YInSe3 (R3m), sheet, 2 layers
functional: r²SCAN+D3(BJ)
average nearest-neighbor distance: 2.636 angstrom
thickness d from the bottommost to the topmost atom: 16.58 angstrom
average spacing between adjacent layers: 9.834 angstrom

delta′-SrSiO3 (P2_1/c, monoclinic), B dopant on a Si site (site 1 of 2), sublattice concentration 1/8
functional: PBE0
computed width of the largest electronic gap close to E_F: 3.681 eV
computed gap between the highest occupied and lowest unoccupied levels: 3.445 eV
total magnetic moment per cell: 1 μ_B
largest atomic spin magnetic moment: 0.387 μ_B

rhombohedral Ta5Nb3C8 (R-3m, rhombohedral)
functional: PBEsol+DMFT
largest long-lived d-shell local moment in the paramagnetic state: 0.047 μ_B
maximum instantaneous local moment of a d shell: 1.658 μ_B

triclinic Sn2Si5C4Ge3 (P1, triclinic), neutral Si-site vacancy (site 2 of 5), 28-atom host supercell
functional: DFT (r2SCAN)
largest atomic shift in the host crystal: 1.748 angstrom

ZnBr2, neutral Zn-site vacancy in a sheet, 36-atom host supercell
functional: DFT (r2SCAN)
electron affinity: 5.6 eV

rhombohedral CoFe (R-3m, rhombohedral)
functional: MEAM (force field)
cell volume per atom: 12 A^3/atom
observed: CoFe (Pm-3m): volume = 11.66 Å³/atom (diffraction)

triclinic ZnTiO3 (P-1, triclinic), (010)-oriented surface, film thickness 9.7 Å
functional: TM
remark: doubtful: it includes the strain energy of another functional's geometry
E_surf: 0.6 J m⁻²

rhombohedral Al (R-3m, rhombohedral), (11-20)-oriented surface, film thickness 11.4 Å
functional: DFT (r2SCAN)
remark: doubtful
average DOS within approximately ±0.2 eV of the Fermi level: 0.364 states/eV per atom

monoclinic Sb6Se2Te7 (Cm, monoclinic), neutral Te-on-Se antisite (6-fold site), 45 atoms per supercell, pure elements as reference
functional: HSE06+D3(BJ)
remark: doubtful: it includes the strain energy of another functional's geometry
formation energy E_f: 0.2 eV

zinc-blende SnC
functional: WC
computed energy gap: 0.7 eV

monoclinic K2Cd3SnP4 (Cm, monoclinic), (010)-oriented surface, film thickness 4.3 Å
functional: HISS
remark: doubtful: it includes the strain energy of another functional's geometry
E_surf: 0.5 J m⁻²

hexagonal TaW2MoP4 (P-6m2, hexagonal), (11-20)-oriented surface, film thickness 4.8 Å
functional: hybrid DFT (HSE06)
average DOS within approximately ±0.2 eV of the Fermi level: 0.243 states/eV per atom

hexagonal FePt5 (P-62m, hexagonal), (10-10)-oriented surface, film thickness 16.5 Å
functional: hybrid DFT (HSE06)
magnetization M: 1.0 μ_B/atom

rhombohedral CdZn2S3 (R3m, rhombohedral), (11-20)-oriented surface, film thickness 7.8 Å
functional: DFT (r2SCAN)
ionization potential (IP): 6.4 eV

HfZr2W3N6 (P3)
functional: DFT (LDA)
average DOS within approximately ±0.4 eV of the Fermi level: 0.174 states/eV per atom

monoclinic Hg3Zn2Te5 (C2, monoclinic), Cd dopant on a Hg site (site 2 of 2), sublattice concentration 1/9
functional: DFT (r2SCAN)
computed width of the largest electronic gap close to E_F: 0.422 eV
computed gap between the highest occupied and lowest unoccupied levels: 0.422 eV

2H-TaS2, Sn dopant on a S site, sublattice concentration 1/16
functional: HSE06+D3(BJ)
remark: doubtful: the average over energy may be far from the value at the Fermi level itself, and can even change the other way
average DOS within approximately ±0.4 eV of the Fermi level: 0.318 states/eV per atom

ZnC4H2O4 (C2/c)
functional: GW (G0W0 from r²SCAN)
computed width of the largest electronic gap close to E_F: 6.524 eV
computed gap between the highest occupied and lowest unoccupied levels: 6.524 eV

tetragonal Ba2Au (I4/mmm, tetragonal), Sr dopant on a Ba site, sublattice concentration 1/18
functional: DFT (PBEsol)
substitution energy: 0.0 eV

monoclinic Si3Ge2Sn (Cm, monoclinic), (010)-oriented surface, H-passivated thin film, t = 4.0 Å
functional: vdW-DF2
electron affinity: 3.3 eV

rhombohedral Co3Zn2Ge2 (R-3m, rhombohedral)
functional: MS-PBEl
average DOS within approximately ±0.4 eV of the Fermi level: 0.616 states/eV per atom

rhombohedral Ta2NbWC3 (R3m, rhombohedral)
functional: DFT (PBEsol)
average DOS within approximately ±0.4 eV of the Fermi level: 0.374 states/eV per atom

hexagonal Mo3VSe8 (P-6m2, hexagonal), Ga dopant on a Mo site (site 2 of 2), sublattice concentration 1/9
functional: r²SCAN+rVV10
average DOS within approximately ±0.4 eV of the Fermi level: 0.216 states/eV per atom
electron spin polarization in an energy window around E_F: -14.90 %
total magnetic moment per cell: 5.452 μ_B
largest atomic spin magnetic moment: 1.125 μ_B

tetragonal AgCu5P (P4/mmm, tetragonal), neutral Ag-site vacancy, 28 atoms per supercell, pure elements as reference
functional: PET-OMAD-S (machine-learned potential)
formation energy E_f: 1.3 eV